Task: estimate the DFT-LDA result for Li3PSe3S (Cm).
Answer: bulk modulus B 34 GPa

Q: What does PBE+D3(BJ) give for a (11-20) slab of cadmium silicon diphosphide (R3m) (thickness t = 7.8 Å)?
A: The ionization potential (IP) is 5.14 eV.

Task: estimate the GLLB-SC result for SnSiC2 (P3m1).
Answer: average electron effective mass 0.38 m_e

Q: What does DFT (PBE) give for a sheet of 1T-HfSe2 (P-3m1) (4 layers)?
A: The EA is 5.08 eV.

Task: estimate the SevenNet-l3i5 (machine-learned potential) result for LiAgTaNbO6 (R3).
Answer: θD^el 331.6 K

Task: estimate the r2SCAN+D3(BJ)-ATM result for a (001) slab of GeSnO4 (P2_1/c) (thickness t = 5.1 Å).
Answer: EA 6.12 eV

Q: What does PET-OMat-S+D3(BJ) (machine-learned potential) give for In4Sb2AsP (P-42m)?
A: The cell volume per atom is 30.9 Å³/atom.

Q: What does DFT (PBE) give for Sb substituting for Te in K2Te (Fm-3m) (1 in 8) (remark: doubtful)?
A: The energy of substitution is 2.56 eV.

Task: estimate the DFT (PBEsol) result for SiGeCO6 (P2).
Answer: E_f -1.77 eV per atom

Q: What does HSE06@PBE give for the (001) surface of AlTaO4 (P2/c) (9.9 Å film)?
A: The calculated Eg^dir is 4.825 eV.

Q: What does PBE0@PBE give for InGaSe2 (P3m1)?
A: The calculated Eg^dir is 1.668 eV.

Task: estimate the DFT (PBE) result for a (0001) slab of β-tritin tetranitride (thickness t = 6.9 Å).
Answer: ionization potential (IP) 5.05 eV
When Sn3N4 (Fd-3m) is measured, the ionisation energy is 5.9 eV (film).

Task: estimate the DFT-LDA result for a bismuth-for-germanium substitution (BiGe) in GeSiO4 (I4_1md) (1 out of 6).
Answer: calculated largest energy gap near the Fermi level 1.015 eV and calculated HOMO-LUMO gap 0.000 eV

Q: What does PBE+D3 give for neutral lithium at an interstitial site (Li_i) in novgorodovaite (CaCH2O3Cl) (32-atom simulation cell, with respect to the elemental phases) (remark: doubtful: it includes the strain energy of another functional's geometry)?
A: The formation enthalpy is -0.50 eV.

Q: What does MACE-MPA-0+D3(BJ) (machine-learned potential) give for a two-dimensional crystal of HfZrP2ICl?
A: The E_f is -0.96 eV per atom.

Task: estimate the DFT (PBEsol) result for a (100) slab of HfZrAs4 (Pmn2_1) (thickness t = 7.3 Å).
Answer: E_surf 1.42 J m⁻²